DFT results

PET-OMat-S+D3(BJ) (machine-learned potential) gives Al5Ga3Te2Se3S3 (space group P3m1) an average volume per atom of 25 Å3/atom.
PET-OMat-S (machine-learned potential) predicts that Zn3TeN4 (space group Pmn2_1) has an average volume per atom of 13 Å3/atom.
DFT-r2SCAN predicts that Cd2PCl (space group R3m) has an average volume per atom of 28 Å3/atom.
PET-OMat-S (machine-learned potential) predicts that face-centered cubic Ti has an average volume per atom of 17 Å3/atom. In the lab, Ti (P63/mmc) shows a volume of 17.64 Å³/atom (diffraction).